α-Ag3VO4 by hybrid DFT (HSE06) → formation energy -1.16 eV/atom
tetragonal CsPb2Br5 by r²SCAN+rVV10 → bulk modulus 19 GPa [measured: bulk modulus 11.5 GPa (tetragonal layered, high-pressure diffraction)]
ThCr2Si2-type BaPd2As2 in I4/mmm, #139 by RPBE → longitudinal sound velocity 3.61 km s⁻¹, shear wave velocity 2.01 km s⁻¹, Debye temperature T_D 234 K [measured: BaPd2As2 (ThCr2Si2-type tetragonal, I4/mmm): Debye temperature 144 K (single crystal, calorimetric, specific heat)]
monteponite (CdO) by r²SCAN+D4 → highest zone-center phonon frequency with LO-TO splitting 461 cm^-1, LO phonon frequency at Γ 461 cm^-1 [measured: zone-centre LO phonon 527 cm⁻¹ (cubic)]
cyanospinel K2Zn(CN)4 by hybrid DFT (HSE06) → volume 22.9 Å³/atom [measured: volume 22.41 Å³/atom (diffraction)]
CsLu7Se11 in Cmce, #64 by DFT (LDA) → lattice parameter along the a axis 15.512 Å, cell parameter along the b axis 13.561 Å, unit cell dimension c 19.118 Å [measured: a = 15.849, b = 13.858, c = 19.509 Å (293 K, diffraction, on the paper's own axes)]
orthorhombic YAlO3 by DFT (PBE) → high-frequency dielectric constant 4.12 [measured: electronic permittivity 3.677 (orthorhombic distorted perovskite (Pbnm), single crystal, along a, 300 K, spectroscopic ellipsometry)]
spinel FeCr2O4 by DFT (PBE) → volume 10.5 Å³/atom [measured: volume 10.50 Å³/atom (diffraction)]
CaSnO3 in Pnma, #62 by SCAN → computed lowest direct bandgap 3.33 eV
tiemannite (HgSe) by vdW-DF3-opt2 (remark: without LO-TO splitting) → top zone-centre optical mode 119 cm^-1 [measured: highest zone-centre phonon 133 cm⁻¹ (90 K, Raman scattering)]
K3Cr2P3S12 in P2_1/c, #14 by DFT (r2SCAN) → lattice parameter along the a axis 9.885 Å, cell parameter along the b axis 12.411 Å, unit cell dimension c 19.444 Å, beta 113.83 °
rock-salt CaO in Fm-3m, #225 by MS2 → bulk modulus 114 GPa [measured: bulk modulus 112 GPa (300 K, adiabatic)]
rock-salt LiBr in Fm-3m by BLYP → volume 22.2 Å³/atom [measured: volume 20.81 Å³/atom (diffraction)]
rock-salt LuN by HSEsol → lattice parameter along the a axis 4.720 Å [measured: a = 4.76 Å (powder)]
rhombohedral Sb2Te3 in R-3m, #166 by PBE0 → bulk modulus 16 GPa [measured: bulk modulus 44.8 GPa (single crystal)]
La2O2Te in I4/mmm, #139 by BEEF-vdW → lattice parameter along the a axis 4.158 Å, unit cell dimension c 13.241 Å [measured: a = 4.123, c = 13.096 Å (X-ray diffraction)]